DFT results

crystal	space group	system	functional	remark	result	observed
Mo2S7SeW2	Pm	biaxially strained by -2.4% in the (001) plane	vdW-DF2	-	hole mass (harmonic mean over directions) 0.912 m_e	-
GeSSe	Cc	-2% uniaxial strain along [001]	GGA-PBE	-	longest distance from Se to its first shell of neighbours 2.397 Å; mean transverse strain 0.657 %	-
Bi4SSe2Te3	Pm	-	PBE+D3(BJ)	-	volume 30.5 Å³ per atom	-
Co2AgCu	R3m	+2% biaxial strain in the (0001) plane, other dimensions held	GGA-PBEsol	-	density of states within about 0.2 eV of the Fermi level 0.620 states/eV per atom; mean Fermi velocity 4.528 10⁵ m/s; spin polarisation near the Fermi level -49.52 %; largest spin moment on one atom 1.698 μB; energy relative to the unstrained cell 12.51 meV/atom; mean in-plane stress, positive in tension 7.709 GPa	-
In2GaSb3S9	-	sheet	HSEsol	-	calculated smallest direct gap 1.867 eV	-
RuO2	P42/mnm	-	RPBE	-	density of states within about 0.2 eV of the Fermi level 0.592 states/eV per atom	-
CsCl-type AgLi	-	-	GGA-PBE	-	density of states within about 0.2 eV of the Fermi level 0.299 states/eV per atom; mean Fermi velocity 9.947 10⁵ m/s; shear modulus (Hill average) 13.88 GPa; Young's modulus (Hill average) 37.62 GPa; elastic constant C11 48.47 GPa; elastic constant C12 40.90 GPa	-
MoSSe	P-6m2	biaxially strained by -0.75% in the (0001) plane	PBE+D3(BJ)	-	lattice constant a 3.185 Å; lattice constant c 12.42 Å; density 6.299 g/cm³; mean distance to the nearest neighbour 2.459 Å; shortest distance from Mo to its first shell of neighbours 2.408 Å; longest distance from Mo to its first shell of neighbours 2.509 Å	-
C4NbSi3	P3m1	-	r²SCAN	-	volume 11.3 Å³ per atom	-
GeN8Si2Sn3	Pm	+1.5% uniaxial deformation along [010], cell otherwise fixed	HSE06@PBE	-	calculated smallest direct gap 2.256 eV	-
Cu2MnN2	P-3m1	-	SevenNet-l3i5 (machine-learned potential)	doubtful: it relaxed to a cell whose proportions differ from the given one's by over 8%	volume 9.9 Å³ per atom	-
VPt2Se6	P-3m1	-	LDA	-	volume 19.7 Å³ per atom	-
La2O9Sc3Y	P-3m1	at the lattice parameters of La2YAl3O9	GGA-PBE	-	calculated smallest direct gap 2.526 eV	-
Bi2Te3-type In2Te3	-	-	r²SCAN	-	density of states within about 0.2 eV of the Fermi level 0.225 states/eV per atom	-
Fe3PtSeTe3	P3m1	-	GGA-PBE	-	spin polarisation near the Fermi level -24.56 %; largest spin moment on one atom 1.735 μB	-
Pb2SeTe	R-3m	-	HSE	-	calculated band gap 0.82 eV	PbSe0.5Te0.5 (alloy, Fm-3m): band gap 0.3 eV (300 K, optical gap)
LaLuO3	P3m1	+0.8% uniaxial strain along [0001]	GGA-PBE	-	lattice constant a 3.757 Å; lattice constant c 6.044 Å; density 8.131 g/cm³; longest distance from O to its first shell of neighbours 3.136 Å; mean transverse strain -0.174 %	-
CeLaSb2Te2	P4mm	-	PET-OMat-S (machine-learned potential)	-	energy of formation -1.23 eV per atom	-
W2Mo5	C2/m	-	WC	-	density of states within about 0.2 eV of the Fermi level 0.572 states/eV per atom	-
AlGaIn2O6	Cm	-	GGA-PBEsol	-	lattice constant a 12.93 Å; lattice constant b 3.202 Å; lattice constant c 5.971 Å; density 5.789 g/cm³; mean distance to the nearest neighbour 1.873 Å; β of the conventional cell 101.4 °	-
O8Si3Sn	Fmm2	-	WC	-	mean electron mass 2.13 electron masses	-
Se3TeVW	-	two-dimensional structure, at the lattice parameters of WMoSe3Te	LDA	-	density of states within about 0.2 eV of the Fermi level 0.718 states/eV per atom; largest spin moment on one atom 0.000 μB	-
MgZnSn2O6	R3	+3.6% biaxial strain in the (0001) plane	PBE+D3	-	volume 12.4 Å³ per atom	-
GaNbO4	C2/m	biaxially strained by -0.75% in the (010) plane	r²SCAN	-	calculated smallest direct gap 4.257 eV	-
lacunar spinel GaMo4Se8	-	biaxially strained by +0.5% in the (111) plane	PET-OMat-S (machine-learned potential)	-	energy relative to the unstrained cell 0.483 meV/atom; mean in-plane stress, positive in tension 0.715 GPa	-
MnSe2Zn	P3m1	biaxially strained by -0.8% in the (11-20) plane	GGA-PBEsol	-	net moment 1.25 μB per atom	-
BiHf2LiO6	P4/mmm	-	r²SCAN	doubtful	hole mass (harmonic mean over directions) 1.690 m_e	-
BiBr4Cu	Cmmm	-	GGA-PBE	doubtful	lattice constant b 10.54 Å; lattice constant c 4.003 Å	-
cubic perovskite CaO3Ti	-	-	GW (G0W0 from PBE)	-	calculated smallest direct gap 3.852 eV	CaO3Ti (orthorhombic perovskite, Pnma): smallest direct gap 3.5 eV (Gamma-Gamma, approximate)
Mo3Se5S	-	sheet	r²SCAN	doubtful	ionization potential 5.74 eV	-
Be4CdS5	R3m	-	GGA-PBEsol	-	energy of formation -0.91 eV per atom	-
AlCZr2 MAX phase	-	under uniaxial strain of -0.5% in the [0001] direction	r²SCAN	-	density of states within about 0.2 eV of the Fermi level 0.314 states/eV per atom; energy relative to the unstrained cell 0.290 meV/atom; uniaxial stress, positive in tension -1.075 GPa	-